Calculations on Rb3Ca2CdF9 in #164 with r²SCAN yield a formation energy from the elements of -3.38 eV/atom.
Calculations on ferric arsenate in #82 with r2SCAN+U yield a formation energy from the elements of -1.50 eV/atom. Experiment gives FeAsO4 (P21/c) a formation enthalpy of -899 kJ/mol (298.15 K, calorimetry).
With r2SCAN+rVV10, we obtain for FrK5Br6 in #12 a formation energy from the elements of -1.96 eV/atom.
Calculations on Rh5Ir2Pt5 in #12 with r²SCAN yield a formation energy from the elements of 0.01 eV/atom.
Calculations on CaAgGe2 in P21/m with r²SCAN yield a formation energy from the elements of -0.38 eV/atom.
Calculations on CoRuGaAl in #216 with r²SCAN yield a formation energy from the elements of -0.45 eV/atom.
With r2SCAN+rVV10, we obtain for ordered YAgTe1.5Se0.5 in #8 a formation energy from the elements of -1.16 eV/atom.
Calculations on Zr3Bi in I-4 with r²SCAN yield a formation energy from the elements of -0.32 eV/atom.
With r2SCAN+U, we obtain for Cu2FeF9 in P-3m1 a formation energy from the elements of -1.90 eV/atom.
With r²SCAN, we obtain for SrAg2ScF8 in #2 a formation energy from the elements of -2.96 eV/atom.
Calculations on Bi2CmO4Cl in P4/mmm with r²SCAN yield a formation energy from the elements of -2.12 eV/atom.
Calculations on Ti2Rh3In2 in #166 with r²SCAN yield a formation energy from the elements of -0.73 eV/atom.
Calculations on La6Co13Sb in #140 with r²SCAN yield a formation energy from the elements of -0.18 eV/atom.
With r2SCAN+U, we obtain for Rb4CoO4 in #137 a formation energy from the elements of -1.38 eV/atom.
Calculations on Ru4O3F9 in #1 with r²SCAN yield a formation energy from the elements of -1.72 eV/atom.
Calculations on NaCePu2S4 in #10 with r²SCAN yield a formation energy from the elements of -2.11 eV/atom.
With r²SCAN, we obtain for LiTlPdF6 in #102 a formation energy from the elements of -2.06 eV/atom.
With r2SCAN+rVV10, we obtain for FrBaPS4 in #62 a formation energy from the elements of -1.44 eV/atom.
Calculations on Zr5SiSb2 in I4/mcm with r²SCAN yield a formation energy from the elements of -0.86 eV/atom.
With r²SCAN, we obtain for SrPtCuGa2 in #129 a formation energy from the elements of -0.65 eV/atom.
With r²SCAN, we obtain for Sr2Mg2Zn15 in #166 a formation energy from the elements of -0.19 eV/atom.
With r²SCAN, we obtain for BaRuTaO6 in #149 a formation energy from the elements of -2.43 eV/atom.
Calculations on EuRh(PO4)2 in #12 with r²SCAN yield a formation energy from the elements of -2.33 eV/atom.
Calculations on SrAu2Zn4 in P42/mnm with r²SCAN yield a formation energy from the elements of -0.43 eV/atom.
With r2SCAN+rVV10, we obtain for C11H9NO2Se in P-1 a formation energy from the elements of 0.01 eV/atom.
Calculations on Li2Ti6O13 in C2/m with r²SCAN yield a formation energy from the elements of -3.17 eV/atom.
With r2SCAN+rVV10, we obtain for La5Y3Sb8 in R-3m a formation energy from the elements of -1.47 eV/atom.
With r²SCAN, we obtain for Na2DyIO6 in P21/c a formation energy from the elements of -1.85 eV/atom.
With r²SCAN, we obtain for TiTaAu in #129 a formation energy from the elements of -0.30 eV/atom.
Calculations on CuPt2RhO6 in Cmmm with r2SCAN+U yield a formation energy from the elements of -0.75 eV/atom.
With r²SCAN, we obtain for calcium metagermanate in #148 a formation energy from the elements of -2.45 eV/atom. When CaGeO3 (P-1) is measured, the formation enthalpy is -1280 kJ/mol (298 K, thermochemical tables).
Calculations on Ba3Mg4Sn4 in #71 with r²SCAN yield a formation energy from the elements of -0.62 eV/atom.